Calculated properties

| Crystal | Space group | System | Theory | Remark | Volume [Å³ per atom] | lab value |
|---|---|---|---|---|---|---|
| BaSrTi2O6 | #123 | (100) biaxial strain, ε = +1.5% | PET-OMat-S (machine-learned potential) | - | 13 | - |
| CuGe2 | #140 | relaxed from I4/mcm | PBE | - | 17 | - |
| SnO2 | #180 | - | PBE | - | 23 | SnO2 (P42/mnm): volume 11.91 Å³/atom (diffraction) |
| In4Ga3As7 | #160 | (0001) biaxial strain, ε = -1% | r2SCAN | - | 26 | - |
| GaAl | #221 | - | PET-OMAD-S (machine-learned potential) | - | 17 | - |
| LaGaO3 | #140 | - | PBEsol | - | 12 | LaGaO3 (Pnma): volume 11.78 Å³/atom (diffraction) |
| WMoIrAg | #25 | under uniaxial strain of -0.8% in the [100] direction | PET-OMat-S (machine-learned potential) | - | 16 | - |
| LaYCo2O6 | P-3m1 | - | SevenNet-l3i5 (machine-learned potential) | not the ground state | 14 | - |
| RuFeTe4 | #10 | under uniaxial strain of -1% in the [010] direction | PBEsol | - | 21 | - |
| cubic ZnS | - | under uniaxial strain of +0.8% in the [001] direction | PET-OMAD-S (machine-learned potential) | - | 19 | unstrained ZnS (F-43m): volume 19.84 Å³/atom (diffraction) |
| Pb2TiSnO6 | #123 | ordering with P4/mmm symmetry, 33% of pairs unlike | PBEsol | - | 13 | - |
| ScMnNi4In2 | #166 | - | PBE | - | 15 | - |
| trigonal Cs3Sb2Cl9 | #150 | pressurized to 2 GPa | PBEsol | - | 29 | Cs3Sb2Cl9 (P321) at ambient pressure: volume 33.68 Å³/atom (diffraction) |
| NbW2Mo | #35 | - | PET-MAD-S 1.6 (machine-learned potential) | - | 16 | - |
| AlIn5As6 | #8 | under uniaxial strain of +1% in the [010] direction | PBE+D3(BJ) | - | 28 | - |
| SrBaRu2O6 | #225 | - | PBE | - | 13 | - |
| HfTi3N2 | #38 | under uniaxial strain of -0.5% in the [010] direction | PBEsol | - | 13 | - |
| YScO3 | #194 | (0001) biaxial strain, ε = -1.5% | PBE | - | 14 | - |
| SrLa2Sn3O9 | P-3m1 | at 10 GPa | PET-OMat-S (machine-learned potential) | - | 14 | - |
| NaPbI3 | #221 | - | LDA | - | 46 | - |
| Cr2Pt2SnSb | #160 | - | PET-OMat-S (machine-learned potential) | not the ground state | 20 | - |
| PtPdSi2 | #11 | - | PBEsol | - | 15 | - |
| Cs2AgPBr6 | P4/mmm | - | r2SCAN | - | 32 | - |
| TiCrB3 | Cmcm | - | SevenNet-0 (machine-learned potential) | - | 9 | - |
| HfZr3O8 | #121 | - | SevenNet-l3i5 (machine-learned potential) | - | 12 | - |
| LuTiSeO6 | P312 | - | SevenNet-l3i5 (machine-learned potential) | - | 12 | - |
| GdCo2Si2 | #139 | - | MACE-MPA-0 (machine-learned potential) | - | 15 | - |
| tetragonal GeO2 | - | (001) biaxial strain, ε = -1% | PBE | - | 10 | unstrained GeO2 (P42/mnm): volume 9.22 Å³/atom (diffraction) |
| InBNAs | #156 | - | PBEsol | - | 15 | - |
| SnGeTe4 | Cmc21 | - | PBE | - | 33 | - |
| thenardite (Na2SO4) | Fddd | +4.5% biaxial strain in the (001) plane | PBEsol | - | 14 | unstrained Na2SO4 (Fddd): volume 12.67 Å³/atom (diffraction) |
| SiO2 | #181 | under uniaxial strain of -1% in the [11-20] direction | r2SCAN | - | 14 | unstrained SiO2 (P6222): volume 13.23 Å³/atom (diffraction) |